Computed values

At the HSE06 level, a nanosheet of tungsten oxide (WO2) shows an electron affinity of 4.93 eV.
At the PBE level, Ba2H6CoO6 (No. 14) shows a net magnetic moment of 0.20 μB/atom.
At the vdW-DF-cx level, W2Mo2S3Se5 (No. 156) (at 8 GPa) shows a computed band gap of 0.23 eV.
At the LDA level, Ge2VSbTe5 (No. 156) ((0001) biaxial strain, ε = -2.25%) shows a net magnetic moment of 0.23 μB/atom.
At the PBE level, PbTi2SnO6 (P4/mmm) (remark: doubtful: it includes the strain energy of another functional's geometry) shows a formation energy of -2.17 eV/atom.
At the SevenNet-0 (machine-learned potential) level, potassium sodium niobium oxide (KNaNb2O6) (No. 146) shows a volume of 13.3 Å³/atom.
At the GFN1-xTB (tight binding) level, w-BAs (biaxially strained by +2% in the (0001) plane, cell otherwise fixed) shows an energy relative to the unstrained cell of 13.06 meV/atom and a mean in-plane stress, positive in tension of 7.607 GPa.
According to PBE+D3(BJ), 2H-PbI2 (P-3m1) (-3.6% biaxial strain in the (0001) plane, other dimensions held) has a mean distance to the nearest neighbour of 3.205 Å, a shortest distance from I to its first shell of neighbours of 3.205 Å and a longest distance from I to its first shell of neighbours of 3.205 Å.
According to HSE06@PBE, rubidium gallium oxide (RbGaO2) (No. 227) ((001) biaxial strain, ε = +2%) has a computed band gap of 4.18 eV.
According to PET-OMat-S (machine-learned potential), lanthanum yttrium oxide (LaYO3) (No. 156) (at 5 GPa) has a lowest optical phonon at the zone centre (negative if imaginary) of 119.4 cm⁻¹.
According to non-SCC DFTB (tight binding), wurtzite BN ((10-10) biaxial strain, ε = -2%) has a lowest optical phonon at the zone centre (negative if imaginary) of 474.0 cm⁻¹.
According to PBEsol, rutile HfO2 (No. 136) has a formation energy of -3.58 eV/atom. As measured, HfO2 (monoclinic, P21/c) has a formation enthalpy of -3.953 eV/atom.
At the PET-OMAD-S (machine-learned potential) level, CuAlAsBr (No. 24) ((001) biaxial strain, ε = +1.6%) shows a volume of 23.5 Å³/atom.
At the HSE06@PBE level, Ag2Ge2O3 (No. 166) shows a computed smallest direct gap of 2.263 eV.
According to PBE, AgGaOS (P3m1) has a density of states within about 0.2 eV of the Fermi level of 0.389 states/eV per atom.
At the LDA level, a nanosheet of indium telluride (InTe) shows an electron affinity of 3.98 eV.
At the PET-OMat-S (machine-learned potential) level, tungsten phosphide (WP) (No. 109) shows an elastic constant C44 of 97.85 GPa, a Poisson's ratio (Hill average) of 0.295, a longitudinal speed of sound in a polycrystal of 5.536 km/s, a transverse speed of sound in a polycrystal of 2.984 km/s and an elastic Debye temperature of 405.0 K. Experiment gives WP (Pnma) a Debye temperature of 472 K (single crystal, calorimetric, low-temperature specific heat).
At the AM05 level, YHf2Ta (Pmm2) shows a computed band gap of 0.00 eV.
At the PBE level, Co5Ag6Cu (P3m1) (-2.4% biaxial strain in the (10-10) plane) shows a volume of 14.2 Å³/atom.
According to r2SCAN, rock-salt LiCl (Fm-3m) (at 1.5 GPa) (remark: doubtful) has a mean electron effective mass of 0.43 m_e.
At the PBE level, hafnium vanadium oxide (HfV3O8) (No. 115) shows a density of 6.271 g/cm³, a mean distance to the nearest neighbour of 1.916 Å, a lattice constant a of 3.398 Å, a lattice constant c of 10.54 Å and a mean distance from the V site to its 4 nearest neighbours of 1.897 Å.
According to HSEsol, SnSiO4 (No. 65) ((010) biaxial strain, ε = +2.4%) has a computed band gap of 3.32 eV.
According to PBEsol, niobium titanium tungsten oxide (Nb2TiWO8) (No. 8) (uniaxial [001] strain of -1.5%) has a volume of 12.4 Å³/atom.
According to PET-OMat-S (machine-learned potential), Hf3Nb5N8 (Pmm2) has a volume of 11.2 Å³/atom.